{"compound": "LuPdZn₂", "space_group": "Cmcm, no. 63", "method": "r2SCAN meta-GGA", "formation energy [eV per atom]": -0.6}
{"compound": "FeH(OH)F2·H2O", "space_group": "C2/m", "method": "r2SCAN+rVV10", "volume [Å³ per atom]": 9}
{"compound": "Sc₅As₃P", "space_group": "P6₃/mcm, no. 193", "method": "r2SCAN meta-GGA", "volume [Å³ per atom]": 19}
{"compound": "Ni2Ga3", "space_group": "P-3m1", "method": "GGA-PBE", "magnetic moment [μB per atom]": 0.0}
{"compound": "Ti2Zn4O", "space_group": "P-3m1", "method": "r2SCAN meta-GGA", "magnetic moment [μB per atom]": 0.0}
{"compound": "Li₂MnSiO₄", "space_group": "Pm, no. 6", "method": "r2SCAN+U", "magnetic moment [μB per atom]": 0.0}
{"compound": "MgRu2Sb", "space_group": "Fm-3m", "method": "a learned potential, on a structure that the potential relaxed and DFT didn't", "volume by a learned potential, on a structure that it relaxed and DFT didn't [Å³ per atom]": 15.11, "formation energy by a learned potential, on a structure that it relaxed and DFT didn't [eV per atom]": -0.263, "energy above rivals by a learned potential, on a structure that it relaxed and DFT didn't [meV per atom]": 13}
{"compound": "Li₄GeO₄", "space_group": "Cmcm, no. 63", "method": "an optimally tuned hybrid with spin-orbit coupling", "theoretical band gap [eV]": 7.9}
{"compound": "ScNiGe", "space_group": "I4/mmm, no. 139", "method": "GGA-PBE", "magnetic moment [μB per atom]": 0.0}
{"compound": "CoO₂", "space_group": "I4̄2d, no. 122", "method": "r2SCAN+U", "density [g/cm³]": 2.64, "energy above competing phases [meV/atom]": 382}
{"compound": "CsRbKAs7", "space_group": "P1", "method": "r2SCAN meta-GGA", "density [g/cm³]": 3.46, "cohesive energy [eV/atom]": 2.66}
{"compound": "AgTcO(PO4)", "space_group": "C2/c", "method": "r2SCAN meta-GGA", "theoretical band gap [eV]": 1.2}
{"compound": "Hg₂GeSe₄", "space_group": "I4̄, no. 82", "method": "r2SCAN+rVV10", "magnetic moment [μB per atom]": 0.0}
{"compound": "TiTaNb₂", "space_group": "Fm3̄m, no. 225", "method": "GGA-PBE", "volume [Å³ per atom]": 18}
{"compound": "HBO₂", "space_group": "P2₁2₁2₁, no. 19", "method": "r2SCAN meta-GGA", "formation energy [eV per atom]": -2.0, "experimental value": "HBO2 (phase not stated): formation enthalpy -804.6 kJ/mol (298 K)"}
{"compound": "WCrReP", "space_group": "I-42m", "method": "r2SCAN meta-GGA", "bulk modulus [GPa]": 257}
{"compound": "Rb₂CuMo₂Br₉", "space_group": "R3m, no. 160", "method": "r2SCAN meta-GGA", "theoretical least direct gap [eV]": 1.94}
{"compound": "Cr3Si-type Nb₃Os", "method": "GGA-PBE", "volume [Å³ per atom]": 17, "experimental value": "volume 16.79 Å³/atom (diffraction)"}
{"compound": "RaBaPbTeO₆", "space_group": "R3, no. 146", "method": "HSE06 hybrid DFT", "volume [Å³ per atom]": 16}
{"compound": "CaLu₂HfO₆", "space_group": "Pc, no. 7", "method": "r2SCANh", "formation energy [eV per atom]": -3.7}
{"compound": "Cs₂AgAu", "space_group": "R3̄m, no. 166", "method": "r2SCAN+rVV10", "magnetic moment [μB per atom]": 0.0}
{"compound": "Eu₃Ge₅", "space_group": "Cmcm, no. 63", "method": "GGA-PBE", "volume [Å³ per atom]": 23}
{"compound": "Li2PtP", "space_group": "P63/mmc", "method": "r2SCAN meta-GGA", "formation energy [eV per atom]": -0.8}
{"compound": "RbMn₂AsTe", "space_group": "I4mm, no. 107", "method": "r2SCAN meta-GGA", "largest atomic moment [μB]": 4.07, "magnetisation [T]": 0.00, "lead of parallel spins over the best other order [meV per magnetic atom]": -361}